- LiCa2Ag2 (space group Immm): PBEsol energy of formation -0.3 eV/atom
- cubic CaAuN (space group F-43m, #216): r2SCAN energy of formation -0.1 eV/atom
- rhombohedral YTa3S6 (space group R32, #155): r2SCAN energy of formation -1.6 eV/atom
- hexagonal ScRh3B2 (space group P6/mmm, #191): r2SCAN energy of formation -0.7 eV/atom
- AgI (space group P3m1): r2SCAN+rVV10 energy of formation -0.2 eV/atom; vs observed: AgI (P63mc): formation enthalpy = -62 kJ/mol, or -0.32 eV per atom (at 298 K, from a thermochemical table)
- rhombohedral SrBC3N3 (space group R-3c, #167): r2SCAN energy of formation -0.3 eV/atom
- rhombohedral LiIrS2 (space group R-3m, #166): r2SCAN energy of formation -0.8 eV/atom
- In2Se2S (space group Cc): r2SCAN+rVV10 energy of formation -0.7 eV/atom
- Cs2AgSbBr6 double perovskite: r2SCAN+rVV10 energy of formation -1.2 eV/atom
- orthorhombic KSnF3 (space group Imm2, #44): r2SCAN energy of formation -2.6 eV/atom
- cubic Li15Ge4 (space group I-43d, #220): r2SCAN energy of formation -0.4 eV/atom
- orthorhombic Lu2Ni3B6 (space group Cmmm, #65): r2SCAN energy of formation -0.6 eV/atom
- tetragonal Hg2(CN)Cl (space group P4mm, #99): r2SCAN+rVV10 energy of formation 0.2 eV/atom
- triclinic Pb3GeS4 (space group P-1, #2): r2SCAN energy of formation -0.5 eV/atom
- tetragonal LiYSb2 (space group P4/nmm, #129): r2SCAN energy of formation -0.9 eV/atom
- B2 CuBe: r2SCAN energy of formation -0.1 eV/atom
- tetragonal SrPdPtH3 (space group I4mm, #107): PBEsol energy of formation -0.5 eV/atom
- cubic NaPd2In (space group Fm-3m, #225): r2SCAN energy of formation -0.4 eV/atom
- orthorhombic ordered Rb0.5Na0.5MgF3 (space group Pmc21, #26): r2SCAN energy of formation -3.5 eV/atom
- NaPdPCl6 (space group P-1): r2SCAN+rVV10 energy of formation -1.1 eV/atom
- rhombohedral BaAcTe2 (space group R-3m, #166): r2SCAN+rVV10 energy of formation -1.9 eV/atom
- rhombohedral LuI3 (space group R-3, #148): HSE06+D3 energy of formation -1.5 eV/atom; vs observed: formation enthalpy = -548 kJ/mol (298 K)
- hexagonal K3Sb: r2SCAN+rVV10 energy of formation -0.6 eV/atom; vs observed: formation enthalpy = -188 kJ/mol, or -0.487 eV/atom (hexagonal DO18, 298 K)
- tetragonal RhGa3 (space group P42/mnm, #136): r2SCAN energy of formation -0.4 eV/atom; vs observed: formation enthalpy = -179.6 kJ/mol (powder, high-temperature direct synthesis calorimetry)